Computed values

Hg2AsI (R3m, No. 160), neutral Hg_I, supercell of 28 atoms
functional: PBE+SOC
mean density of states in a window of roughly ±0.4 eV centred on E_F: 0.211 states/eV per atom

Sr2ZrTiO6 (Fm-3m, No. 225)
functional: DFT (r2SCAN)
volume: 13.1 Å³ per atom

SnSiC2 (P-4m2, No. 115)
functional: DFT (PBE)
unit-cell parameter a: 3.327 Å
c-axis length: 4.762 Å

B27 FeB
functional: DFT (PBE)
unit-cell parameter a: 5.439 Å
b: 2.949 Å
c-axis length: 4.004 Å
D_calc: 6.894 g cm⁻³
mean nearest-neighbour (NN) spacing: 1.968 Å
min. internuclear distance: 1.792 Å
experiment: a = 5.502, b = 2.948, c = 4.06 Å (300 K, diffraction, on the paper's own axes), density = 6.706 g/cm³ (X-ray)

Ti2PtNiGe2 (R3m, No. 160)
functional: MACE-MPA-0 (machine-learned potential)
formation enthalpy: -0.72 eV atom⁻¹

PdAuSn8, (010)-oriented film, approximately 12 Å thick, indexed in the ordered unit cell, with In on the outermost Sn sites
functional: DFT (PBE)
theoretical energy band gap: 0.00 eV

TiCuAl3 (P3m1), (11-20) surface, 8.3 Å film
functional: DFT (PBEsol)
mean density of states in a window of roughly ±0.2 eV centred on E_F: 0.717 states/eV per atom

BaNbSbO6 (P312, No. 149)
functional: DFT (r2SCAN)
formation enthalpy: -2.55 eV atom⁻¹

Li4OI2, neutral I vacancy in a sheet, 28-atom cell
functional: DFT (PBEsol)
remark: doubtful
E_vac − E_CBM: 2.62 eV

SnSi2Ge3 (P3m1)
functional: DFT (PBEsol)
mean density of states in a window of roughly ±0.2 eV centred on E_F: 0.058 states/eV per atom
Hill shear modulus: 43.30 GPa
VRH Young's modulus: 107.3 GPa
elastic constant C11: 129.3 GPa
elastic constant C12: 40.47 GPa
elastic constant C13: 33.07 GPa

GaAl2AsSb2 (P3m1, No. 156)
functional: DFT (PBE)
bulk modulus B: 52 GPa

Ta2VMoO6 (R3)
functional: DFT (r2SCAN)
largest on-site spin moment: 2.181 μB

CdGeSe2 (R3m, No. 160)
functional: HSE06@PBE
theoretical min. direct gap: 0.839 eV

Ge3Si (P-6m2), In substituting for Ge (site 2 of 3), 16.7% In
functional: DFT (r2SCAN)
unit-cell parameter a: 3.963 Å
c-axis length: 13.67 Å
mean dopant-site bond length (CN = 4): 2.637 Å
volume change per atom: 5.424 %

Ga4PAs2Sb (Cm, No. 8)
functional: PET-OMAD-S (machine-learned potential)
minimum optical phonon frequency ω_min at the Γ point (imaginary modes negative): 50.23 1/cm

LiHS (Pmc21, No. 26), Sb_S (site 1 of 2), substituted fraction x = 1/8
functional: vdW-DF
theoretical largest energy gap near the Fermi level: 2.001 eV
theoretical highest occupied to lowest unoccupied eigenvalue gap: 0.294 eV